crystal	space group	theory	bulk modulus K [GPa]	measured
ordered Sc0.625In0.375N	P4mm, No. 99	MACE-MPA-0+D3(BJ) (machine-learned potential)	192	-
Ba2AuSb	P4/mmm	HSE06	32	-
MoPd2Ge3	Pmc21, No. 26	PBEsol	170	-
ScRuIn	I4mm, No. 107	PET-OMat-S (machine-learned potential)	112	-
Rb3K2CuP2	R-3m, No. 166	PET-OMat-S (machine-learned potential)	17	-
Nb2Co2GaSb	I-42d, No. 122	SevenNet-l3i5+D3(BJ) (machine-learned potential)	177	-
ZnSe	P4/nmm, No. 129	rVV10	28	ZnSe (zincblende, F-43m): bulk modulus = 62.4 GPa
ordered AgInTe1.5S0.5	C2, No. 5	PET-MAD-S 1.6 (machine-learned potential)	42	-
Rh4Pt	I4/m	PBEsol	295	-
FeNi6	R-3, No. 148	MACE-MPA-0 (machine-learned potential)	203	-
Ga2SeTe2	Cm	PBEsol	27	Ga2SeTe2 (defect zincblende, aperiodic 2D vacancy structures, F-43m): bulk modulus = 38 GPa (powder, 300 K, high-pressure X-ray diffraction in diamond anvil cell)
Sr3Fe2SnO9	P-3m1, No. 164	r2SCAN	168	-